DFT results

Sr<sub>2</sub>CaAlO<sub>4</sub>F in Ima2, no. 46 by PBEsol ΔSCF, scaled to measurement -> estimated energy of Ce³⁺'s lowest 4f-5d absorption 3.16 eV
Ti<sub>6</sub>TaPd<sub>9</sub> in P4mm, no. 99 by r2SCAN -> bulk modulus 178 GPa
Sc<sub>4</sub>Hf<sub>2</sub>C<sub>5</sub> in C2/m, no. 12 by r2SCAN -> density 6.30 g/cm³, energy above competing phases 53 meV/atom, cohesive energy 6.83 eV/atom, states at Fermi level 0.08 per eV per atom
Ti<sub>3</sub>BN in Cmcm, no. 63 by PBEsol -> bulk modulus 214 GPa
FeSn(BO<sub>3</sub>)<sub>2</sub> in R-3, no. 148 by r2SCAN -> formation energy -2.13 eV/atom
orthorhombic Gd<sub>2</sub>TiO<sub>5</sub>, neutral O monovacancy, O-rich by r2SCAN -> formation energy 5.92 eV
AcTa<sub>3</sub>O<sub>9</sub> in Pnma, no. 62 by r2SCAN -> calculated band gap 3.26 eV
BaSc<sub>2</sub>O in P-4m2, no. 115 by r2SCAN -> largest atomic moment 0.05 μB, magnetisation 0.00 T, size of the spin polarisation at Fermi level 0.00 %, lead of parallel spins over the best other order -115 meV per magnetic atom
AgNiAlBr6 in R3, compare: mixture by RPBE against the same mixture relaxed again -> energy in RPBE above the mixture of its competing phases 92 meV per atom
Sr4Sb2S in I-42d, (100) surface, slab: large by the study of adsorption in HSE06+D4 (starting from r²SCAN+rVV10's structures) (remark: at this coverage) -> adsorption energy of H by HSE06+D4 0.42 eV
CrSi<sub>2</sub>O<sub>7</sub> in C2, no. 5, (201) surface plane, no spin by r2SCAN -> surface energy 1.22 J/m2
CuSeO4 in Pnma, (011) surface by r²SCAN+U+rVV10 -> ionization potential 8.20 eV
half-Heusler HfCoSb by r2SCAN -> density 10.89 g/cm³, energy above competing phases -258 meV/atom, cohesive energy 5.24 eV/atom
Pd2Ta5N4 in P63/mmc, no spin by r2SCAN -> volume 12.3 Å³/atom
NiO in I4/m, no. 87 by r²SCAN+U -> shear modulus 22 GPa, Young's modulus 60 GPa [experiment: NiO (Fm-3m): shear modulus 84 GPa (298 K, fully dense), Young's modulus 231.9 GPa (single crystal, 298 K)]
sulvanite-type Cu<sub>3</sub>NbTe<sub>4</sub> by HSE06 -> calculated least direct gap 2.02 eV, calculated band gap with spin-orbit coupling 1.40 eV
Nd<sub>2</sub>Se<sub>2</sub>S in Pnma, no. 62 by HSE06 (remark: 4f levels left out) -> calculated least direct gap 1.17 eV, calculated band gap with spin-orbit coupling 1.06 eV
Bi<sub>2</sub>OS<sub>2</sub> in Cmcm, no. 63 by the RPA on parting layers (on PBEsol's orbitals, with r²SCAN+D4's spacing and relaxation) -> exfoliation energy by the RPA 32.9 meV/Å²
K<sub>3</sub>SbH<sub>2</sub> in P3<sub>1</sub>, no. 144 by r²SCAN+rVV10 -> density 2.54 g/cm³, cohesive energy 2.13 eV/atom
Be<sub>2</sub>Al<sub>3</sub>PN<sub>6</sub> in P31m, no. 157 by r2SCAN -> volume 9.2 Å³/atom
LiMgAlNb<sub>6</sub>O<sub>11</sub> in P2<sub>1</sub>/m, no. 11 by r2SCAN -> magnetic moment 0.00 μB/atom
RbAlP2 in P212121 by r2SCAN -> shear modulus 19 GPa, Young's modulus 47 GPa
Mn<sub>3</sub>N in Cmmm, no. 65, (010) surface plane by r2SCAN -> work function 3.61 eV
V4O5 in I4/m by HSE06 -> calculated least direct gap 1.69 eV, density 5.24 g/cm³, energy above competing phases 15 meV/atom
Mn<sub>2</sub>Cr<sub>5</sub>SbO<sub>12</sub> in P-1, no. 2 by r²SCAN+U -> bulk modulus 195 GPa
Cs4Ge4Ta2O15 in R-3m by HSE06 -> calculated band gap 4.77 eV
LiLa<sub>3</sub>SnTe<sub>3</sub> in Pm-3m, no. 221, (210) surface plane by r²SCAN+rVV10 -> surface energy 0.79 J/m2
beta-GaS by rev-vdW-DF2 -> density 3.85 g/cm³, energy above competing phases -91 meV/atom [experiment: density 3.86 g/cm³ (hexagonal (lamellar))]
Al2VO4 in Pnma by r²SCAN+U -> magnetic moment 0.00 μB/atom
Zr<sub>2</sub>Si<sub>3</sub> in Pmmn, no. 59 by PBEsol -> formation energy -0.84 eV/atom
NaSrScZrZn<sub>6</sub> in R3m, no. 160 by r²SCAN+rVV10 -> volume 22.1 Å³/atom
CoNi<sub>2</sub>Zn in Fm-3m, no. 225 by r2SCAN (remark: the magnetic order is undecided) -> largest atomic moment 2.01 μB, magnetisation 0.66 T, size of the spin polarisation at Fermi level 40 %, lead of parallel spins over the best other order 3.3 meV per magnetic atom